Calculated properties

AlSnIr2Fe2Ti2 [P-4m2] was studied in hybrid DFT (HSE06), where its atomic volume equals 14 Å³ per atom.
Ti5Co4Ag [P4/mmm] (+1% uniaxial strain along [110]) was studied in DFT (r2SCAN) (remark: doubtful), where its magnetic moment per atom equals 0.5 Bohr magnetons per atom.
WMoNb2S6Se2 [P1] (under biaxial strain of -3% in the (001) plane, other dimensions fixed) was studied in r2SCAN+D3(BJ), where its average nearest-neighbour interatomic distance equals 2.424 Å, its min. Nb–1NN distance equals 2.423 Å and its longest Nb–X distance (X = first-shell neighbor) equals 2.590 Å.
C4H9NO2Se [P-1] (under 6 GPa pressure) was studied in HSE06+D3(BJ), where its theoretical direct band gap equals 4.777 eV.
Mo4Ti5 [P-3m1] (biaxially strained by +2.4% in the (10-10) plane) was studied in DFT (r2SCAN), where its c-axis lattice parameter equals 8.136 Å, its density equals 7.056 g/cm3, its average nearest-neighbour interatomic distance equals 2.568 Å, its min. Ti–1NN distance equals 2.565 Å, its longest Ti–X distance (X = first-shell neighbor) equals 3.282 Å and its lattice strain perpendicular to the (10-10) planes equals -3.337 %.
Fe7Ge [Fm-3m] (in the Ni7Ge lattice) was studied in hybrid DFT (HSE06), where its magnetic moment per atom equals 2.4 Bohr magnetons per atom.
Sr2SnO4 (distrontium stannate) [P2_1/c] (+0.8% strain applied along the [010] axis) was studied in SevenNet-0 (machine-learned potential), where its atomic volume equals 17 Å³ per atom.
Ni3AuSn2 [P63/mmc] was studied in PBEsol+DMFT, where its theoretical VBM–CBM gap equals 0.0 eV.
Within rev-vdW-DF2, Nb3TaS8 [Imm2] (under 3 GPa pressure) is found to have a density of states N(E) averaged over approximately EF ± 0.4 eV of 0.685 states/eV per atom.
La2CdPtO6 [R-3] (+1.2% uniaxial strain along [1-100]) was studied in evGW@r2SCAN, where its theoretical direct band gap equals 4.086 eV.
Pt7Ru2 [P-31m] was studied in rMS-RPBEl, where its atomic volume equals 15 Å³ per atom.
Within DFT-LDA, Sb2AsS2 [C2/m] (+1.5% biaxial strain in the (100) plane) is found to have an atomic volume of 23 Å³ per atom. Experiment gives unstrained Sb2AsS2 (C2/m) a volume of 24.04 Å³/atom (diffraction).